Nb2GeO6 in C2/c, on the lattice of Nb2SnO6 | DFT (r2SCAN) | avg. NN distance rNN: 1.888 Å | Ge-site bond length averaged over the 4 nearest neighbours: 2.130 Å
D023 Pd3In, +1% biaxial strain in the (001) plane | PET-OMat-S (machine-learned potential) | cell volume per atom: 16.5 A^3/atom
K4Au2PBi in Amm2, -1% uniaxial strain along [100] | hybrid DFT (HSE06) | computed band gap: 1.52 eV
CsKTeSe in P3m1, -1.2% uniaxial strain along [11-20] | PET-MAD-S 1.6+D3(BJ) (machine-learned potential) | cell volume per atom: 43.2 A^3/atom
KP3O8 in C2/m | DFT (LDA) | ΔHf: -2.40 eV per atom
C12H12Cl4N2Ni in P-1, on the lattice of C12H12Cl4N2Pd | HISS | computed lowest direct bandgap: 3.016 eV
In2Si2O7 in C2/m, -1.6% uniaxial strain along [001] | DFT-PBEsol | average electron effective mass: 0.35 m_e
Ti2PdNi3Al2 intermetallic in P3m1, +2% uniaxial strain along [1-100] | DFT-PBEsol | cell volume per atom: 13.7 A^3/atom
α-Mg2V2O7 in P21/c, -3% uniaxial strain along [010], other dimensions held | hybrid DFT (HSE06) | computed lowest direct bandgap: 4.964 eV | E_strain: 6.227 meV atom⁻¹ | applied uniaxial stress (σ > 0 for tension): -5.782 GPa
TaW4Cr4 in I4/mmm | r2SCAN+rVV10 | DOS within ~0.2 eV of EF: 0.491 states/eV per atom
Ca2FeMoO6 (calcium iron molybdenum oxide) in P4/mmm | vdW-DF | DOS within ~0.2 eV of EF: 0.260 states/eV per atom | spin polarisation near the Fermi level: -46.78 % | largest local magnetic moment (spin contribution): 3.378 Bohr magnetons; vs expt.: Ca2FeMoO6 (P21/c): ordered moment 4 μB (for Fe, neutron diffraction)
Mo4ReS6Te4 in R3m | r2SCAN-L | DOS within ~0.4 eV of EF: 0.297 states/eV per atom